First-principles data

crystal  symmetry  method  remark  volume per atom [Å³/atom]  measured
MgInBi  #216  SG4  -  28.5  -
HfS₂  #166  r2SCAN+D3(BJ)  -  22.7  -
W₃SeS₅  #8  rev-vdW-DF2  -  18.4  -
In₂Ga₂Se₃Te  #6  rVV10  -  29.6  -
VWC₂  #123  r2SCAN  -  9.8  -
Zn2GeSiAs4  P1  r2SCAN  -  22.2  -
Sr₂ZnNBi  #11  PBEsol  -  25.1  -
BaCoGe  #129  PBEsol  -  25.8  -
Cs₂CuAgCrTe₄  #8  HSE12s  -  31.9  -
Sc₂Ti₂Ir₃  #12  r2SCAN  -  17.5  -
CaZnIn4  Cmcm  MACE-MPA-0 (machine-learned potential)  -  25.4  -
CoSeBr  #12  rVV10  doubtful: it relaxed to a cell whose proportions differ from the given one's by over 8%  21.2  -
CuNbO₃  #148  PET-OMat-S+D3(BJ) (machine-learned potential)  -  11.4  CuNbO3 (C2/m): volume = 13.54 Å³/atom (diffraction)
Na₃WO₃F₃  #146  PBEsol  -  13.4  -
Ba₅Mg₄Ga  #123  PBEsol  -  37.5  -
Ba2MgP2  Cmc21  PET-OMat-S (machine-learned potential)  -  31.0  -
KNa₃H₄  #221  r2SCAN+D3(BJ)  -  15.8  -
CaZn₂Sb₂  #38  PBEsol  -  24.8  CaZn2Sb2 (P-3m1): volume = 25.50 Å³/atom (diffraction)
Sr₂PtCuAl₄  #6  PET-OMat-S (machine-learned potential)  -  22.0  -
HfTiZr₆Pd₄  #107  PET-OMAD-S (machine-learned potential)  -  18.9  -
Ga₂SnBi₂  #139  MACE-MPA-0 (machine-learned potential)  -  27.1  -
Ag₂In₂S₃O  #6  SevenNet-l3i5 (machine-learned potential)  -  20.9  -
Mg₂MoWN₄  #12  PBEsol  -  9.6  -
InGa4NAs4  Cm  r2SCAN+D3(BJ)-ATM  -  20.7  -
Y₅SiSe₄  #87  PBEsol  -  23.3  -
BaSrSn₂Zn₂Sb₄  #8  MACE-MPA-0 (machine-learned potential)  -  30.8  -
GeBiSbTe₄  #12  rev-vdW-DF2  -  31.8  -
Ni₂Rh₂Pd  #71  HSEsol  -  12.9  -
Pt₃Pd₂Cu  #164  MACE-MPA-0 (machine-learned potential)  -  15.0  -
SrInP  #62  LDA  -  26.3  -
PbHfO3  Ima2  r2SCAN  -  15.0  PbHfO3 (Pbam): volume = 14.10 Å³/atom (100 K, diffraction)
As₇P₅Te₁₂  #8  rVV10  -  27.7  -